TiMnSn4 (P6222): calculated and measured properties

Lattice constant c. Calculations give 14.13 Å with GGA-PBE. In the lab it is 14.033 Å.

Lattice constant a. Calculations give 5.638 Å with GGA-PBE. Measurements give 5.554 Å.